Computed values

We ran PBEsol on GaMnVC (P6_3mc, no. 186) and found that its cell volume per atom is 11.2 Å³ per atom. When KHSO3 (P-1, no. 2) is calculated with r2SCAN, the cell volume per atom is 13.4 Å³ per atom. We ran rVV10 on C18H10Cl2O2Se2 (P-1, no. 2) and found that its cell volume per atom is 11.3 Å³ per atom. When Pb2Sn2SeTe3 (Cmmm, no. 65) is calculated with TM, the cell volume per atom is 31.3 Å³ per atom. We ran PBEsol on CdFeC2O6 (R-3) (spins ferromagnetic) and found that its cell volume per atom is 10.4 Å³ per atom. When CH3N3O2Se (P-1, no. 2) (+0.8% biaxial strain parallel to (010)) is calculated with r2SCAN+D3(BJ), the cell volume per atom is 11.7 Å³ per atom. We ran r2SCAN on Ni2Mn3Cr (Amm2, no. 38) and found that its cell volume per atom is 10.5 Å³ per atom. We ran MACE-MPA-0 (machine-learned potential) on HfZr4CN4 (R3m) (+0.5% uniaxial strain along [1-100]) and found that its cell volume per atom is 12.3 Å³ per atom. We ran PBEsol on ordered HgS0.6Se0.4 (Cm, no. 8) (+2.4% axial strain in the [010] direction) and found that its cell volume per atom is 26.9 Å³ per atom. When Cd2K2STeSe (Cm, no. 8) (-0.75% biaxial strain parallel to (001)) is calculated with HSE06, the cell volume per atom is 32.0 Å³ per atom. When Mn4NbTi3 (Fmmm, no. 69) is calculated with r2SCAN, the cell volume per atom is 13.3 Å³ per atom. We ran PET-OMAD-S (machine-learned potential) on ordered LuSe0.8S0.2 (I4/mmm, no. 139) and found that its cell volume per atom is 21.3 Å³ per atom. We ran PBEsol on In2PbC (P63/mmc) and found that its cell volume per atom is 20.5 Å³ per atom. When PbCuY (P6_3/mmc, no. 194) is calculated with HSE06, the cell volume per atom is 22.8 Å³ per atom. When VTi3O8 (Immm, no. 71) (-0.75% biaxial strain parallel to (100)) is calculated with r2SCAN, the cell volume per atom is 10.2 Å³ per atom. When SiN (Pnnm, no. 58) (pressurized to 8 GPa) is calculated with r2SCAN+SOC, the cell volume per atom is 11.8 Å³ per atom. When Al2GaIn2BAs6 (P1, no. 1) (Cm-type order, 50% pairs of dissimilar atoms) is calculated with PBEsol, the cell volume per atom is 22.7 Å³ per atom. When MoP2 (Cmc2_1, no. 36) (pressurized to 6 GPa) is calculated with BEEF-vdW, the cell volume per atom is 14.3 Å³ per atom. We ran r2SCAN on W5Ti2 (Fmmm, no. 69) (-2.25% biaxial strain parallel to (001)) and found that its cell volume per atom is 15.6 Å³ per atom. We ran SevenNet-l3i5 (machine-learned potential) on Pt4Ir (Immm, no. 71) and found that its cell volume per atom is 15.5 Å³ per atom. When SiAs (R3m) is calculated with rVV10, the cell volume per atom is 23.6 Å³ per atom. We ran HSE06 on FeBi2F8 (C2/m) (+0.5% biaxial strain in the (001) plane) and found that its cell volume per atom is 15.0 Å³ per atom. When V7Cu (I4/mmm) is calculated with PBEsol, the cell volume per atom is 12.8 Å³ per atom. When ZrNbW4Cr2N4 (I4mm) (-2.4% uniaxial strain along [001]) is calculated with r2SCAN, the cell volume per atom is 11.6 Å³ per atom. When NiCu3Al (I4mm) (at 7.5 GPa) is calculated with r2SCAN, the cell volume per atom is 11.2 Å³ per atom. When Ru4MoV5 (P4/mmm, no. 123) is calculated with r2SCAN, the cell volume per atom is 13.5 Å³ per atom. We ran HSE06 on δ-Ni2Si (-1% axial strain in the [010] direction) and found that its cell volume per atom is 10.7 Å³ per atom. Measurements on unstrained Ni2Si (Pnma) find a volume of 10.87 Å³/atom (diffraction). We ran PET-OMat-S (machine-learned potential) on In2CaSb (P4/mmm, no. 123) (pressurized to 4.5 GPa) and found that its cell volume per atom is 25.0 Å³ per atom. We ran r2SCAN on InLi2Gd2 (P4/mbm, no. 127) and found that its cell volume per atom is 24.2 Å³ per atom. When Ta2PtTe6 (C2/m, no. 12) is calculated with r2SCAN+D3(BJ), the cell volume per atom is 27.1 Å³ per atom. We ran r2SCAN on NbTaVN3 (P3m1, no. 156) (pressurized to 12 GPa) and found that its cell volume per atom is 9.7 Å³ per atom. When MnIn3Ca2S8 (R-3m, no. 166) is calculated with r2SCAN, the cell volume per atom is 24.1 Å³ per atom.